- cadmium dichloride (CdCl2), ultrathin sheet, isotropic in-plane strain of -0.8%: SevenNet-0 (machine-learned potential) (remark: without LO-TO splitting) highest Γ-point phonon frequency 198 cm-1
- Ir2B3 (space group C2/m), +1.5% uniaxial strain along [001]: RPBE D(E) averaged from about 0.2 eV below to about 0.2 eV above E_F 0.312 states/eV per atom
- ordered HgS0.6Se0.4 (space group No. 160): Stillinger-Weber (force field) mean atomic volume 26.3 Å3/atom
- Al4PAs3 (space group Pmm2), +3% biaxial strain in the (001) plane: DFT (PBEsol) (remark: doubtful) ε_s 11.7
- Ca3Mn2O6 (space group No. 167): r2SCAN meta-GGA magnetic moment per atom 0.18 Bohr magnetons per atom
- CHf4N3 (space group No. 47), +2.4% [001] uniaxial strain: DFT (PBE) longest Hf bond length in the first coordination shell 2.330 Å, mean lateral strain ε_lat -0.570 %
- CHf2N (space group No. 166), +0.5% equibiaxial strain in (0001): MACE-MPA-0 (machine-learned potential) elastic strain energy 1.067 meV/atom, avg. in-plane stress (+ = tension) 2.807 GPa
- wurtzite AlSb (space group P63mc), +2.25% biaxial strain in the (0001) plane: MS2 mean atomic volume 30.5 Å3/atom [observed: unstrained AlSb (F-43m): volume = 28.86 Å³/atom (diffraction)]
- cubic cesium trichlorogermanate (space group No. 221): DFT-LDA mean atomic volume 27.0 Å3/atom
- CoNiPt2 (space group No. 65): PET-OMat-S (machine-learned potential) mean atomic volume 13.4 Å3/atom
- AlInO3 (space group No. 221): AM05 mean atomic volume 10.0 Å3/atom
- Ag8Na2Se3Te3 (space group No. 25): DFT (PBEsol) mean atomic volume 23.3 Å3/atom